Rb2CdF4 (space group No. 139) / r2SCAN meta-GGA / static dielectric constant: 10.6
ZrCr2Mn (space group No. 216), lattice parameters set to TiCr2Mn values / LAK (remark: doubtful) / magnetic moment: 0.17 μB per atom
Ti2SnO6 (space group No. 162) / GGA-PBEsol (remark: without LO-TO splitting) / highest zone-center phonon: 722 cm⁻¹
Mg2HgZn2Se5 (space group No. 160) / DFT-LDA / formation energy: -0.77 eV per atom
WPt2Cu (space group No. 123) / DFT-LDA / lowest optical phonon at the zone centre (negative if imaginary): 105.6 cm⁻¹
SiGe7 (space group No. 115), [110] axis strained by -3%, remaining dimensions unchanged / PET-OMAD-S (machine-learned potential) / lowest optical phonon at the zone centre (negative if imaginary): 65.25 cm⁻¹
copper nitride (Cu3N) (space group No. 182) / PET-OMat-S (machine-learned potential) / volume: 11.1 Å³ per atom; vs observed: Cu3N (Pm-3m): volume = 13.87 Å³/atom (diffraction)
lithium nitride (Li3N) (space group No. 221), under uniaxial strain of -2% in the [001] direction / GGA-PBEsol / volume: 14.0 Å³ per atom; vs observed: unstrained Li3N (P6/mmm): volume = 11.36 Å³/atom (diffraction)
Sc4As3S (space group No. 65), (001) biaxial strain, ε = -1% / PET-MAD-S 1.6 (machine-learned potential) / volume: 19.6 Å³ per atom
RbN3 (space group P4/mmm), on the lattice of CsN3 / HSE06+BSE / binding energy of the lowest direct exciton: 3.089 eV / energy of the lowest bright exciton: 3.937 eV
KTaP2 (space group No. 122) / r2SCAN meta-GGA / volume: 30.9 Å³ per atom
WC-type niobium nitride, [11-20] axis strained by -3%, remaining dimensions unchanged / AM05 / density of states within about 0.2 eV of the Fermi level: 0.110 states/eV per atom / energy relative to the unstrained cell: 19.21 meV/atom / uniaxial stress, positive in tension: -20.17 GPa